Calculated properties

Experimentally, Na6S2O8FCl (Fm-3m) has a volume of 14.19 Å³/atom (diffraction).
Q: What does SevenNet-l3i5 (machine-learned potential) give for cubic Na6S2O8FCl [No. 225]?
A: The volume is 14.7 Å³/atom.

Task: estimate the rev-vdW-DF2 result for monoclinic ordered GeS0.25Se0.5Te0.25 [No. 6] (+3.6% [100] uniaxial strain).
Answer: volume 24.5 Å³/atom

Task: estimate the DFT-PBEsol result for monoclinic YScSi2O7 [No. 5].
Answer: volume 12.1 Å³/atom

Task: estimate the DFT-PBE result for orthorhombic W2MoS9 [No. 65].
Answer: volume 28.0 Å³/atom

Q: What does DFT-PBEsol give for orthorhombic ordered Hf0.5Zr0.5MoN2 [No. 25] (under biaxial strain of -2% in the (001) plane)?
A: The volume is 10.3 Å³/atom.

Task: estimate the DFT-PBEsol result for rhombohedral ordered In0.75Ga0.25P [No. 160].
Answer: volume 24.1 Å³/atom

Task: estimate the GFN1-xTB (tight binding) result for hexagonal GeC (germanium carbide) [No. 194] (at 1 GPa).
Answer: volume 17.8 Å³/atom

When unstrained Fe (Im-3m) is measured, the volume is 11.76 Å³/atom (298 K, diffraction).
Q: What does EAM (force field) give for bcc Fe [Im-3m] (-2.4% uniaxial strain along [001])?
A: The volume is 11.7 Å³/atom.

Task: estimate the DFT-r2SCAN result for trigonal B2NP [No. 156].
Answer: volume 8.8 Å³/atom

In the lab, unstrained Ba2ZrO4 (I4/mmm) shows a volume of 17.16 Å³/atom (diffraction).
Task: estimate the DFT-PBE result for K2NiF4-type Ba2ZrO4 (-3% [110] uniaxial strain).
Answer: volume 17.1 Å³/atom

Experiment gives IrSb3 (Im-3) a volume of 24.76 Å³/atom (diffraction).
Q: What does optB88-vdW give for skutterudite iridium triantimonide?
A: The volume is 26.8 Å³/atom.

Task: estimate the DFT-r2SCAN result for orthorhombic Mn2SeSO8 [No. 38].
Answer: volume 12.6 Å³/atom